Calculated properties

At the vdW-DF2 level, Li$_{3}$SbO$_{4}$ (I4/mmm) shows a mean atomic volume of 10.5 Å3/atom. In experiments on Li3SbO4 (P2/c), the volume is 9.49 Å³/atom (293 K, diffraction).
At the PBEsol level, FeNbTa$_{4}$ (C2/m) shows a mean atomic volume of 16.3 Å3/atom.